Simulation summary

With r2SCAN+rVV10, we obtain for corundum-type In2O3 (R-3c) a formation energy per atom of -1.89 eV atom⁻¹. In experiments on In2O3 (R-3c), the formation enthalpy is -925.92 kJ/mol (α, 298 K).

Calculations on AgIn$_{2}$SbTe$_{2}$ (I$\bar{4}$m2) with HSE06 yield a formation energy per atom of -0.34 eV atom⁻¹.

With HSE06+D3, we obtain for AgIn$_{3}$Sb$_{2}$Te$_{2}$ (P$\bar{4}$m2) a formation energy per atom of -0.20 eV atom⁻¹.

Calculations on MnPd5 (P-62m) with r²SCAN yield a formation energy per atom of -0.23 eV atom⁻¹.

Calculations on Li$_{6}$Ni$_{9}$FeO$_{20}$ (P$\bar{1}$) with r2SCAN+U yield a formation energy per atom of -1.29 eV atom⁻¹.

Calculations on KLaTa$_{2}$O$_{7}$ (Amm2) with HSE06 yield a formation energy per atom of -3.04 eV atom⁻¹.

Calculations on Sr$_{5}$Bi$_{2}$O$_{2}$ (C2/m) with HSE06 yield a formation energy per atom of -1.73 eV atom⁻¹.

Calculations on Hf$_{4}$C$_{3}$O (Cmmm) with r²SCAN yield a formation energy per atom of -1.54 eV atom⁻¹.

Calculations on Y$_{5}$Ge$_{2}$Bi$_{2}$ (Cmce) with r2SCAN+rVV10 yield a formation energy per atom of -1.05 eV atom⁻¹.

Calculations on La2CuInSe5 (Pnma) with r²SCAN yield a formation energy per atom of -1.55 eV atom⁻¹.

Calculations on Hf4TiC5 (I4/m) with r²SCAN yield a formation energy per atom of -1.03 eV atom⁻¹.

Calculations on BaCu6As4 (I4/mmm) with r²SCAN yield a formation energy per atom of -0.28 eV atom⁻¹.

Calculations on β-Ag$_{2}$Se with r²SCAN yield a formation energy per atom of -0.13 eV atom⁻¹. In the lab, it shows a formation enthalpy of -43 kJ/mol (298 K, thermochemical tables).

Calculations on MgW$_{3}$O$_{9}$ (P$\bar{3}$m1) with r²SCAN yield a formation energy per atom of -2.27 eV atom⁻¹.

Calculations on Pd$_{5}$GaP (P4/mmm) with GGA-PBEsol yield a formation energy per atom of -0.61 eV atom⁻¹.

With HSE06+D3, we obtain for SiSe$_{2}$ (Fdd2) a formation energy per atom of -0.47 eV atom⁻¹. In experiments on SiSe2 (Ibam), the formation enthalpy is -180 kJ/mol (298 K, thermochemical tables).

Calculations on Li2CuSb (F-43m) with r²SCAN yield a formation energy per atom of -0.48 eV atom⁻¹.

With r2SCAN+rVV10, we obtain for sudovikovite (PtSe$_{2}$) a formation energy per atom of -0.44 eV atom⁻¹.

With rev-vdW-DF2, we obtain for Zr2TaTe6 (C2/m) a formation energy per atom of -0.69 eV atom⁻¹.

Calculations on MgCd$_{4}$S$_{5}$ (I$\bar{4}$) with HSE06 yield a formation energy per atom of -0.93 eV atom⁻¹.

Calculations on CaRhBi (Pnma) with GGA-PBEsol yield a formation energy per atom of -0.58 eV atom⁻¹.

Calculations on YWN$_{2}$ (Pnma) with r²SCAN yield a formation energy per atom of -1.26 eV atom⁻¹.

Calculations on cristobalite-type BAsO4 (I-4) with r2SCAN+rVV10 yield a formation energy per atom of -1.87 eV atom⁻¹.

With r2SCAN+U, we obtain for Ni$_{6}$(P$_{3}$O$_{10}$)(P$_{2}$O$_{7}$)$_{2}$ (P2$_{1}$/m) a formation energy per atom of -2.07 eV atom⁻¹.

Calculations on AgPtO2 (P2/m) with r²SCAN yield a formation energy per atom of -0.46 eV atom⁻¹.

With r²SCAN, we obtain for Rb$_{2}$CuTaSe$_{4}$ (Fddd) a formation energy per atom of -1.14 eV atom⁻¹.

Calculations on NiAs-type TiSb with r2SCAN+rVV10 yield a formation energy per atom of -0.58 eV atom⁻¹. In the lab, it shows a formation enthalpy of -0.656 eV per atom (give or take 0.025, at 298 K, by direct synthesis calorimetry).

Calculations on Ni$_{3}$Mo$_{2}$O$_{8}$(TeO$_{3}$) (C2/m) with r2SCAN+U yield a formation energy per atom of -1.60 eV atom⁻¹.

Calculations on Hf$_{3}$Co$_{8}$Ga (R3m) with r²SCAN yield a formation energy per atom of -0.26 eV atom⁻¹.

Calculations on TiNb$_{3}$O$_{6}$ (R$\bar{3}$) with r2SCAN+U yield a formation energy per atom of -2.84 eV atom⁻¹.

With r²SCAN, we obtain for D024 ZrPt$_{3}$ a formation energy per atom of -1.12 eV atom⁻¹. Experiment gives it a formation enthalpy of -552 kJ/mol (298 K).

Calculations on Li$_{3}$Ni$_{4}$SbO$_{8}$ (C2/m) with r2SCAN+U yield a formation energy per atom of -1.65 eV atom⁻¹.